DFT results

MgO in F-43m by DFT (PBEsol) => cell volume per atom 12.0 A^3/atom [expt.: MgO (Fm-3m): volume = 9.34 Å³/atom (diffraction)]
BaSb2 in Pa-3 by PET-OMat-S (machine-learned potential) (remark: without LO-TO splitting) => highest-frequency Γ mode without LO–TO splitting 204 cm⁻¹
InScO3 in P3m1, -1.2% biaxial strain in the (11-20) plane by DFT (PBEsol) (remark: doubtful) => directionally averaged hole effective mass (harmonic mean) 1.252 m_e
PtFeSi4 in R-3m by DFT (PBEsol) (remark: doubtful: it includes the strain energy of another functional's geometry) => ΔHf -0.49 eV atom⁻¹
wurtzite CdS in P63mc by PBE0@PBE => calculated energy gap 2.69 eV [expt.: band gap = 2.4 eV (bulk)]
fluorite-type SiO2 in Fm-3m by DFT (PBE) => cell volume per atom 8.0 A^3/atom [expt.: SiO2 (P3221): volume = 12.56 Å³/atom (diffraction)]
ZrSiC2 in P3m1 by DFT (r2SCAN) => directionally averaged hole effective mass (harmonic mean) 2.729 m_e
ordered Cd0.5Zn0.5Te in P3m1 by DFT (PBE) => calculated minimum direct band gap 0.627 eV
PbSi2C3 in P63mc by DFT (PBEsol) => bulk modulus K 167 GPa
NbSSe, sheet by DFT (PBE) => lowest ω_opt(Γ) (< 0 if imaginary) 152.2 cm⁻¹
NiPdPt2Ge4 in Pm by PET-OMat-S (machine-learned potential) (remark: without LO-TO splitting) => highest-frequency Γ mode without LO–TO splitting 250 cm⁻¹
C in Ia-3 by DFT (r2SCAN) => lowest ω_opt(Γ) (< 0 if imaginary) 775.1 cm⁻¹
PdFeB2 in I-4m2 by MACE-MPA-0 (machine-learned potential) => second-order elastic constant C44 85.38 GPa
AlSc2N3 in I4/mmm, -2.4% biaxial strain in the (110) plane by PET-OMat-S+D3(BJ) (machine-learned potential) => lowest ω_opt(Γ) (< 0 if imaginary) -119.5 cm⁻¹
TlCu2Se2 in I4/mmm by DFT (PBEsol) (remark: without LO-TO splitting) => highest-frequency Γ mode without LO–TO splitting 201 cm⁻¹
TaLaO4 in P2/c, +0.5% uniaxial strain along [001] by WC => calculated minimum direct band gap 4.096 eV
GeSi2C2 in R3m, +1.6% biaxial strain in the (0001) plane, other dimensions held by DFT (PBEsol) => average nearest-neighbor distance 1.975 Å, shortest Si nearest-neighbour distance 1.888 Å, d_max from Si to its first coordination shell 2.375 Å
Ti2HfSiO8 in Pmmm, at 7.5 GPa by DFT (r2SCAN) => d_max from Ti to its first coordination shell 2.048 Å, dilatation ΔV/V -2.859 %
Ba4Zn2AsPBi2 in Cm, -1.5% biaxial strain in the (001) plane by DFT (PBE) (remark: doubtful) => directionally averaged hole effective mass (harmonic mean) 0.264 m_e
ScGaAlN3 in Imm2, +2% biaxial strain in the (001) plane by DFT-LDA => cell volume per atom 9.8 A^3/atom
rock-salt LaAs in Fm-3m, -1% biaxial strain in the (001) plane by DFT (PBEsol) => strain energy Es 3.611 meV per atom, mean in-plane stress σ∥ (positive = tensile) -1.972 GPa
Cu3Sn5O8 in P4mm by rVV10 => DOS within ~0.4 eV of EF 0.350 states/eV per atom
hcp Ru by PET-OMAD-S (machine-learned potential) => polycrystalline shear modulus in the Voigt-Reuss-Hill approximation 191.7 GPa, aggregate Young's modulus Y (VRH) 480.9 GPa, second-order elastic constant C11 583.2 GPa, second-order elastic constant C12 177.1 GPa, second-order elastic constant C13 194.7 GPa, second-order elastic constant C33 635.9 GPa [expt.: shear modulus = 172 GPa, Young's modulus = 432 GPa (hcp), C11 = 576.3 GPa (hexagonal, single crystal, 293 K, ultrasonic), C12 = 187.8 GPa (hcp), C13 = 168.2 GPa (hcp, single crystal, 298 K, adiabatic), C33 = 624.2 GPa (hcp, single crystal, 298 K)]
cubic PbTiO3 in Pm-3m by GLLB-SC (remark: doubtful) => electron effective mass m* 0.87 m_e